AlIn2GaAs3P [Cm, #8] was studied in DFT (LDA), where its atomic volume equals 24.1 Å3/atom. Within MACE-MPA-0 (machine-learned potential), In3AlN4 [Cm, #8] is found to have an atomic volume of 14.6 Å3/atom. Within rev-vdW-DF2, Ge8SSe5Te2 [Pm, #6] is found to have an atomic volume of 24.3 Å3/atom. Ag3In [P-3m1] was studied in DFT (LDA), where its atomic volume equals 17.7 Å3/atom. When Ag3In (Pm-3m) is measured, the volume is 17.79 Å³/atom (diffraction). NbSiAs [P4/nmm, #129] was studied in MACE-MPA-0 (machine-learned potential), where its atomic volume equals 16.4 Å3/atom. Measurements on it find a volume of 16.04 Å³/atom (diffraction). Within DFT-PBEsol, body-centered cubic Mo is found to have an atomic volume of 15.4 Å3/atom. As measured, it has a volume of 15.59 Å³/atom (diffraction). Within DFT-PBEsol, ScAlIn2O6 [R3, #146] is found to have an atomic volume of 11.3 Å3/atom. Li9Al4 [C2/m] was studied in DFT-PBEsol, where its atomic volume equals 16.5 Å3/atom. As measured, it has a volume of 17.16 Å³/atom (298 K, diffraction). Within MACE-MPA-0 (machine-learned potential), Pb2RuSnO6 [I4/m, #87] is found to have an atomic volume of 13.3 Å3/atom. Within SevenNet-l3i5 (machine-learned potential), alpha-Fe is found to have an atomic volume of 11.5 Å3/atom. As measured, it has a volume of 11.64 Å³/atom (10 K, diffraction). Within PET-OMat-S (machine-learned potential), MgCdGe2As4 [I-4, #82] is found to have an atomic volume of 25.9 Å3/atom. Within rev-vdW-DF2, TlI [Cmcm] is found to have an atomic volume of 39.0 Å3/atom. When TlI (Cmcm) is measured, the volume is 38.86 Å³/atom (diffraction). Within DFT (LDA), 2H-PbI2 is found to have an atomic volume of 39.4 Å3/atom. Experiment gives it a volume of 41.79 Å³/atom (diffraction). Within PET-OMAD-S (machine-learned potential), CdZnTe2 [I-42d] is found to have an atomic volume of 31.0 Å3/atom. WPtPd [Imm2, #44] was studied in DFT-PBEsol, where its atomic volume equals 14.8 Å3/atom. Within DFT-PBE, α-quartz SiO2 [P3_121, #152] is found to have an atomic volume of 12.8 Å3/atom. Measurements on it find a volume of 12.56 Å³/atom (diffraction). Within PET-MAD-S 1.6 (machine-learned potential), 1H-CaAlSi is found to have an atomic volume of 22.3 Å3/atom. NiPt3Pd2Au2 [Fmm2, #42] was studied in DFT-PBE, where its atomic volume equals 15.7 Å3/atom. Within SevenNet-0 (machine-learned potential), AgTe2Se [I4/mmm] is found to have an atomic volume of 26.9 Å3/atom. Sc2O3 [R-3c, #167] was studied in DFT-PBEsol, where its atomic volume equals 11.5 Å3/atom. As measured, Sc2O3 (Ia-3) has a volume of 11.92 Å³/atom (diffraction). Within MEAM (force field), TiNi3Al2 [P-3m1, #164] is found to have an atomic volume of 12.2 Å3/atom. Within PET-OMat-S (machine-learned potential), Cs2KGaCl6 [F-43m, #216] is found to have an atomic volume of 35.8 Å3/atom. SrTiO3 [Amm2, #38] was studied in MACE-MPA-0 (machine-learned potential), where its atomic volume equals 12.4 Å3/atom. Measurements on SrTiO3 (Pm-3m) find a volume of 11.85 Å³/atom (diffraction). BaSrTi2O6 [Fm-3m, #225] was studied in CHGNet 0.3.0 (machine-learned potential), where its atomic volume equals 12.7 Å3/atom.